DFT results

ZnGeN2 (R3m), +2% uniaxial strain along [0001] by PBEsol (remark: without LO-TO splitting) → highest-frequency Γ mode without LO–TO splitting 753 cm^-1 [measured: unstrained ZnGeN2 (Pna21): highest zone-centre phonon 785.9 cm⁻¹ (single crystal, polarized micro-Raman)]
chalcopyrite CuGaSe2 (I-42d), at 4 GPa by r2SCAN (remark: without LO-TO splitting) → highest-frequency Γ mode without LO–TO splitting 265 cm^-1 [measured: CuGaSe2 (chalcopyrite, I-42d) at ambient pressure: highest zone-centre phonon 273 cm⁻¹ (single crystal, E mode, Raman)]
Pb2SeTe (R-3m), (0001) in-plane biaxial strain of +1%, no out-of-plane cell relaxation by PET-OMat-S (machine-learned potential) (remark: without LO-TO splitting) → highest-frequency Γ mode without LO–TO splitting 114 cm^-1
In2PAs (R3m) by PBEsol (remark: without LO-TO splitting) → highest-frequency Γ mode without LO–TO splitting 301 cm^-1
perovskite KNiF3 (Pm-3m), +1.6% biaxial strain in the (001) plane by RPBE (remark: doubtful; without LO-TO splitting) → highest-frequency Γ mode without LO–TO splitting 393 cm^-1 [measured: unstrained KNiF3 (cubic perovskite, Pm-3m): highest zone-centre phonon 446 cm⁻¹ (infrared-active stretching mode, infrared spectroscopy)]
LiHgSi12 (P6/mmm) by PBE (remark: without LO-TO splitting) → highest-frequency Γ mode without LO–TO splitting 568 cm^-1
Y3Sc2InN6 (Cm) by SevenNet-l3i5 (machine-learned potential) (remark: without LO-TO splitting) → highest-frequency Γ mode without LO–TO splitting 587 cm^-1
SnSi5N8 (Pm) by PET-OMat-S+D3(BJ) (machine-learned potential) (remark: without LO-TO splitting) → highest-frequency Γ mode without LO–TO splitting 1065 cm^-1